Simulation summary

Q: What does HSE06 give for In3AlNP3 (Cm, monoclinic) ([001], [010] shear strain component = +1.8%)?
A: The calculated lowest direct bandgap is 0.181 eV.

Q: What does GLLB-SC give for Na2TeO4 (I-42m, tetragonal)?
A: The calculated lowest direct bandgap is 6.365 eV.

Q: What does GW (G₀W₀@r2SCAN) give for MgGa2SiN4 (I-42m, tetragonal) (biaxial ε∥ = +1.5%, (001) plane)?
A: The calculated lowest direct bandgap is 4.535 eV.

Q: What does r2SCAN give for CuBiW2O8 (P1) (+1% biaxial strain in the (001) plane) (remark: doubtful: the k-points may have missed a band edge, or a crossing of bands)?
A: The calculated lowest direct bandgap is 1.486 eV.
When unstrained CuBiW2O8 (P1) is measured, the smallest direct gap is 1.91 eV (powder, UV-visible absorption).

Task: estimate the BLYP result for Mg2C (Fm-3m) (-1.5% biaxial strain in the (001) plane).
Answer: calculated lowest direct bandgap 1.665 eV

Task: estimate the HSE06 result for AgC2N3 (Pnma, orthorhombic) (-2% [001] uniaxial strain).
Answer: calculated lowest direct bandgap 5.207 eV

Q: What does HISS give for VMnFeSn (F-43m) (remark: doubtful)?
A: The calculated lowest direct bandgap is 2.134 eV.

Q: What does SCAN+rVV10 give for ZrNH (F-43m)?
A: The calculated lowest direct bandgap is 2.258 eV.

Q: What does SOGGA give for PbV2O6 (P-31m, trigonal) (remark: doubtful: the gap is so narrow that the bands may be crossed or inverted)?
A: The calculated lowest direct bandgap is 0.461 eV.
When PbV2O6 (Pnma) is measured, the band gap is 2.6 eV.

Task: estimate the GW (G₀W₀@r2SCAN) result for Ba3HfZr2O9 (P-3m1) (+3.38% shear strain between [0001] and [11-20]).
Answer: calculated lowest direct bandgap 5.006 eV

Q: What does MS0 give for chalcopyrite AgGaS2?
A: The calculated lowest direct bandgap is 1.463 eV.
As measured, it has a band gap of 2.7 eV.

Q: What does HSE06 give for NaIrS2 (R-3m, rhombohedral) (lattice fixed to that of AgIrS2)?
A: The calculated lowest direct bandgap is 1.718 eV.